r2SCAN predicts that La3CuTiS7 in P63, hexagonal has an elastic stiffness c33 of 81.11 GPa, an elastic stiffness c44 of 30.79 GPa, a Voigt-Reuss-Hill Poisson ratio ν_VRH of 0.300, a longitudinal sound speed in the polycrystalline material of 4.781 km/s, an isotropic aggregate V_S of 2.557 km/s and a Debye temperature from elastic constants of 298.5 K.

HISS gives YZrTiNi9 in R3m, rhombohedral (+2% (0001) biaxial strain, out-of-plane dimension fixed) a calculated band gap of 0.00 eV.

r2SCAN gives FeMn3Ni3 in R3m, rhombohedral (remark: doubtful: a missing or small moment may come from starting with too little spin, or none) a density of states within about 0.2 eV of the Fermi energy of 1.433 states/eV per atom.

PBEsol predicts that GaLuO3 in R3m, rhombohedral has an electron effective mass m* of 0.24 m₀.

In the lab, unstrained AgAlO2 (P63/mmc) shows a volume of 11.09 Å³/atom (diffraction). SOGGA11 predicts that delafossite silver aluminate in R-3m, rhombohedral (uniaxial strain ε = -2.4% along [1-100]) has a volume per atom of 11.0 A^3/atom.

HSE06 predicts that CoNi2Zn in P4/mmm has a density of states within about 0.2 eV of the Fermi energy of 0.274 states/eV per atom, a spin polarisation near the Fermi level of -27.49 % and a largest local magnetic moment (spin contribution) of 2.133 Bohr magnetons.

PBEsol+D3(BJ) predicts that GaAl4P4As in I-4, tetragonal has a formation energy from the elements of -0.45 eV atom⁻¹.

HSE06 gives Co6Li2CdSi3 in Cmmm, orthorhombic (fixed Co6Zn2CdSi3 cell) a net magnetization of 0.28 μB/atom.

PBEsol+D3 predicts that LaAlS3 in R-3c, rhombohedral has a lowest optical phonon frequency at Γ (imaginary shown as negative) of 58.69 cm^-1.

r2SCAN gives BaPd2Ga in R-3m, rhombohedral (-0.5% equibiaxial strain in (0001)) an a of 4.399 Å, a density ρ of 7.413 g/cm3, a mean nearest-neighbour distance of 2.772 Å, a largest Ba–ligand distance in the first coordination shell of 3.785 Å and a strain perpendicular to the (0001) plane of 0.378 %.

PBEsol predicts that BaCoZnAl in R3m, rhombohedral (+4.5% equibiaxial strain in (11-20)) has a density of states within about 0.2 eV of the Fermi energy of 0.814 states/eV per atom, an avg. Fermi velocity v_F of 3.069 10⁵ m/s, an elastic strain energy of 26.85 meV/atom and a mean in-plane stress σ_∥ (positive = tensile) of 3.955 GPa.

MACE-MPA-0+D3(BJ) (machine-learned potential) gives C4H5NO4Se in P-1, triclinic (uniaxial strain ε = +1.6% along [010]) (remark: doubtful: a label or description may not fit the structure that was computed) an elastic strain energy of 0.216 meV/atom and a uniaxial stress (+ tensile, − compressive) of 0.313 GPa.

r2SCAN+rVV10 predicts that TaIr3Ga2 in P4/mmm (at 5 GPa) has a calculated band gap of 0.00 eV.

HSE06 predicts that Ga2AlB2N5 in Imm2, orthorhombic (+3.6% shear, axes [010] and [001]) has an optical absorption threshold at 10 per micron of 5.536 eV, a reflectance R at λ = 589 nm of 13.87 %, a refractive index n (λ = 589 nm) of 2.187, an extinction coefficient at 589 nm of 0.000, a refractive index n (λ = 193 nm) of 2.688 and an extinction coefficient at 193 nm of 0.364.

PBEsol gives GeSi13 in Cm, monoclinic (at 1 GPa) a calculated minimum direct energy gap of 0.597 eV.

r2SCAN predicts that Sr2CrTaO6 in P4/mcc, tetragonal (remark: not the ground state) has an optical absorption threshold at 10 per micron of 3.273 eV, a reflectance R at λ = 589 nm of 16.28 %, a refractive index n (λ = 589 nm) of 2.353, an extinction coefficient at 589 nm of 0.002, a refractive index n (λ = 193 nm) of 1.898 and an extinction coefficient at 193 nm of 1.325.